| crystal | space group | case | theory | remark | result | expt. |
|---|---|---|---|---|---|---|
| In5As4Sb | Imm2 | - | DFT (PBEsol) | without LO-TO splitting | highest optical phonon frequency at Γ 218 1/cm | - |
| AgAu<sub>3</sub>Sb<sub>4</sub>Te<sub>4</sub> | Cm, no. 8 | - | PET-OMat-S (machine-learned potential) | doubtful: it relaxed to a cell whose proportions differ from the given one's by over 8% | K<sub>0</sub> 24 GPa | - |
| Al<sub>3</sub>PAs<sub>2</sub> | Pm, no. 6 | Te substitutional on P (TeP) (site 1 of 2), 1 of 8 replaced | MACE-MPA-0+D3(BJ) (machine-learned potential) | - | substitutional energy 0.52 eV | - |
| Mg<sub>3</sub>Sc<sub>4</sub> | Fmmm, no. 69 | - | r2SCAN meta-GGA | - | D(E) averaged from about 0.4 eV below to about 0.4 eV above E<sub>F</sub> 1.087 states/eV per atom | - |
| IrGeSe (100) | P2<sub>1</sub>, no. 4 | film 11.2 angstroms in thickness | r2SCAN meta-GGA | - | average nearest-neighbour interatomic distance 2.408 Å; vertical distance between the film's topmost and bottommost nuclei 9.679 Å; minimum interatomic distance 2.330 Å | - |
| BaZn<sub>2</sub>Sb<sub>2</sub> (100) | P4/nmm, no. 129 | film 7.6 angstroms in thickness | r2SCAN meta-GGA | - | surface energy per unit area 0.42 J/m² | - |
| Sn<sub>2</sub>GeS<sub>2</sub>Se<sub>4</sub> | C2/m, no. 12 | - | r²SCAN+D3(BJ) | - | m<sub>h</sub>* (harmonic average over directions) 0.529 m0 | - |
| ordered W<sub>0.5</sub>Mo<sub>0.5</sub>S<sub>0.5</sub>Se<sub>1.5</sub> | Pm, no. 6 | - | rev-vdW-DF2 | doubtful | CBM effective mass 0.66 m0 | - |
| MnFe3Co | Imm2 | (110) surface, 4.0 Å film | mBEEF | - | D(E) averaged from about 0.2 eV below to about 0.2 eV above E<sub>F</sub> 0.976 states/eV per atom; degree of spin polarisation around E<sub>F</sub> -67.58 %; maximum local spin moment 3.584 Bohr magnetons | - |
| Sc<sub>3</sub>AsTe<sub>3</sub> | P2<sub>1</sub>/m, no. 11 | - | BEEF-vdW | - | D(E) averaged from about 0.4 eV below to about 0.4 eV above E<sub>F</sub> 0.213 states/eV per atom | - |
| Pt<sub>5</sub>PdCu<sub>4</sub> (110) | P4/mmm, no. 123 | film 7.7 angstroms in thickness | DFT (PBEsol) | - | surface energy per unit area 2.11 J/m² | - |
| AgInBi | Immm | (100) surface, 6.2 Å film | HSE06 hybrid DFT | - | theoretical energy gap 0.00 eV | - |
| RhAlCl<sub>6</sub> | - | Pt substitutional on Rh (PtRh) in a sheet, 1 of 4 replaced | GAM | - | E<sub>vac</sub> − E<sub>CBM</sub> 5.41 eV | - |
| Lu<sub>2</sub>MnSe<sub>4</sub> | I4<sub>1</sub>/amd, no. 141 | Hf substitutional on Lu (HfLu), 1 of 8 replaced | DFT (PBEsol) | - | lattice parameter along the a axis 7.926 Å; unit-cell parameter c 11.19 Å; average bond length at the dopant site (6 nearest neighbors) 2.681 Å; per-atom volume change ΔV/V<sub>0</sub> -1.500 % | - |
| Rb<sub>2</sub>MnI<sub>6</sub> | Fm-3m, no. 225 | neutral Rb self-interstitial (Rb<sub>i</sub>), relative to the pure elements, supercell of 36 atoms | r2SCAN meta-GGA | - | formation energy E<sub>f</sub> -2.43 eV | - |
| Y2FeNiGe4 | Amm2 | (010) surface, 8.2 Å film | r2SCAN meta-GGA | - | D(E) averaged from about 0.2 eV below to about 0.2 eV above E<sub>F</sub> 0.589 states/eV per atom | - |
| Rb2Ag2GeS4 | C2/c | - | DFT (PBEsol) | - | theoretical largest eigenvalue gap in the neighborhood of the Fermi level 1.911 eV; theoretical gap between the highest occupied and lowest unoccupied levels 1.911 eV | - |
| gittinsite (CaZrSi<sub>2</sub>O<sub>7</sub>) | - | - | r2SCAN meta-GGA | - | lattice parameter along the a axis 6.863 Å; b lattice parameter 8.686 Å; unit-cell parameter c 4.693 Å | a = 6.852 Å (single crystal, single-crystal X-ray diffraction, on the paper's own axes) |
| CoIn<sub>3</sub> | P4<sub>2</sub>/mnm, no. 136 | - | DFT (PBEsol) | - | cell volume per atom 20.1 Å^3/atom | volume = 20.68 Å³/atom (diffraction) |
| La<sub>2</sub>AgIn<sub>3</sub> | P3m1, no. 156 | neutral La vacancy (VLa) (site 2 of 2), calculated in a cell of 36 atoms | r2SCAN meta-GGA | - | D(E) averaged from about 0.4 eV below to about 0.4 eV above E<sub>F</sub> 0.509 states/eV per atom | - |
| Mg2LaPt2 | I4/mmm | (100) surface, 10.2 Å film | r2SCAN meta-GGA | - | surface energy per unit area 1.12 J/m² | - |
| NiVO<sub>4</sub> (001) | C2/m, no. 12 | film 12.0 angstroms in thickness | DFT (PBEsol) | - | theoretical energy gap 0.00 eV | - |
| Sc2Ti2Sn2N | I4/mmm | (001) surface, 7.4 Å film | PBEsol+DMFT | - | theoretical energy gap 0.00 eV | - |
| K2PdF6 | P-3m1 | neutral F vacancy, 27-atom cell | GW (G₀W₀@r²SCAN) | - | theoretical largest eigenvalue gap in the neighborhood of the Fermi level 4.996 eV; theoretical gap between the highest occupied and lowest unoccupied levels 4.996 eV | - |